Calculated properties

monoclinic tin tungsten oxide (Sn₃WO₆) (space group C2/c, No. 15) by HSE06 -> heat of formation -1.42 eV atom⁻¹
orthorhombic barium platinum arsenide (Ba₃Pt₄As₄) (space group Immm, No. 71), (015) surface by r²SCAN -> γ_surf 0.49 J/m²
Ti2BN (space group Cmcm) by r²SCAN -> net magnetic moment μ 0.00 Bohr magnetons per atom
monoclinic AgZn₂O(BO₃) (space group P2₁/c, No. 14), neutral vacant O site, under oxygen-rich conditions by HSE06 -> formation enthalpy 4.18 eV
tetragonal HfNbSn intermetallic (space group I4/mmm, No. 139) by r²SCAN -> modulus of elasticity in shear 40 GPa, Young's modulus E 109 GPa
monoclinic Ag₂CdGeTe₃Se (space group Cm, No. 8), (010) surface by r²SCAN -> adsorption energy of the undissociated H₂ molecule with the r²SCAN meta-GGA -0.07 eV
monoclinic zirconium chloride (ZrCl₃) (space group C2/m, No. 12) by r2SCAN+rVV10 -> D_calc 3.23 g/cm3, decomposition energy (negative if stable) 4 meV/atom, atomization energy per atom 4.59 eV atom⁻¹ [measured: ZrCl3 (hexagonal): density 3 g/cm³]
monoclinic strontium calcium oxide (Sr₅CaO₆) (space group C2/m, No. 12), (131) surface by the study of adsorption in HSE06+D4 (starting from r2SCAN's structures) -> HSE06+D4 adsorption energy of fluorine 0.713 eV
Ag2ZnGeTe4 (space group I-4) by an optimally tuned hybrid (PBE-based) -> SR exact-exchange weight from optimal tuning 30.5 %, spread of the Wannier function used for tuning 3.17 Å²
rock-salt InP (space group Fm3̄m, No. 225) by the RPA on two polymorphs (on r2SCAN's orbitals) -> RPA total-energy difference with respect to the other phase (positive if this one is higher) 247 meV/atom
hexagonal calcium nickel silicide (CaNi₂Si) (space group P6₃/mmc, No. 194) by r2SCAN+rVV10 -> elongation of the Wulff shape 1, particle flatness (Wulff model) 1.25, Wulff area ratio A_{hkl}/A_total for the dominant form 29 %, mean specific surface energy of the Wulff polyhedron 1.625 J/m², formation energy at a particle size of 5 nm -0.322 eV atom⁻¹, Wulff shape sphericity Ψ 0.96
tetragonal calcium platinum gallium germanide (Ca₂Pt₄GaGe₃) (space group P4̄m2, No. 115) by r²SCAN -> D_calc 10.23 g/cm3, decomposition energy (negative if stable) 3 meV/atom, atomization energy per atom 5.01 eV atom⁻¹, Fermi-level density of states 0.51 per eV per atom
tetragonal MnPd₃ intermetallic (space group P4/mmm, No. 123) by r²SCAN -> compression modulus 162 GPa
trigonal zirconium nitride (Zr₆N) (space group P3̄1m, No. 162), (0001) surface, slab: large by RPBE -> H adsorption energy (RPBE) -1.036 eV
cubic MoSI (space group F4̄3m, No. 216), temperature: 300 by Boltzmann equation in PET-MAD, on a structure that the potential relaxed and DFT didn't -> directionally averaged lattice contribution to the thermal conductivity at 300 K (MLFF + BTE) 3.55 W/m·K, lattice thermal conductivity along the most conductive direction at 300 K from the Boltzmann transport equation with a machine-learned potential 3.55 W/m·K, lattice thermal conductivity along the least conductive direction at 300 K (BTE, machine-learned potential) 3.55 W/m·K, max-to-min anisotropy ratio of the phonon thermal conductivity at 300 K from BTE calculations with a machine-learned force field 1.00, directionally averaged lattice thermal conductivity κL of the isotopically pure crystal at 300 K from the phonon BTE with an ML potential 3.58 W/m·K, MLIP-predicted mean relative line width of the phonon modes at 300 K from the Peierls-Boltzmann equation 1.29 %
Hf4NbN5 (space group I4/m) by PBEsol -> E_surf for the lowest-energy termination of the most easily formed face 1.65 J/m², work function Φ for the most stable facet and termination 2.48 eV
MoO₃-II by G0W0 with spin-orbit coupling -> calculated band gap Eg 3.67 eV [measured: MoO3 (orthorhombic alpha-MoO3, Pnma): band gap 3.2 eV]
monoclinic magnesium ruthenium oxide (Mg₂Ru₃O₈) (space group C2/m, No. 12) by r2SCAN+U -> calculated band gap Eg 1.24 eV
orthorhombic yttrium iron germanide (YFe₄Ge₂) (space group Pnnm, No. 58) by r2SCAN+rVV10 -> elongation of the Wulff shape 1.08, particle flatness (Wulff model) 1.01, Wulff area ratio A_{hkl}/A_total for the dominant form 24 %, mean specific surface energy of the Wulff polyhedron 1.969 J/m², formation energy at a particle size of 5 nm -0.085 eV atom⁻¹, Wulff shape sphericity Ψ 0.97
tetragonal copper mercury gallium telluride (CuHg₂GaTe₄) (space group I4̄2m, No. 121) by r²SCAN -> V/N 31.2 Å3/atom
monoclinic Cu₂MgSiTeSe₃ (space group Cm, No. 8), (112̄) surface by r²SCAN -> γ_surf 0.44 J/m²
monoclinic As₂Se₃ (space group P2₁/c, No. 14) by the single-layer tool (HSE06, on r2SCAN+D4's structure) -> HSE06 band gap of the free-standing monolayer 2.62 eV
hexagonal platinum silicide (Pt₂Si₃) (space group P6₃/mmc, No. 194) by r2SCAN, harmonic -> lowest Γ-point optical phonon frequency (r2SCAN, negative if imaginary) -27 cm^-1, highest zone-centre mode frequency from r²SCAN, neglecting LO–TO splitting 346 cm^-1, minimum r2SCAN phonon frequency at cell-doubling zone-boundary points (negative if imaginary) -24 cm^-1, phonon ω_min (r2SCAN, negative if imaginary, else 0) -27 cm^-1, maximum phonon wavenumber at the r2SCAN level 409 cm^-1
FePd2Se2 (space group Ibam) by r²SCAN -> max. atomic moment 2.75 μB, magnetisation μ0M 0.00 T, absolute value of the spin polarization at EF 0.00 %, E(lowest non-FM order) − E(FM) -85 meV per magnetic atom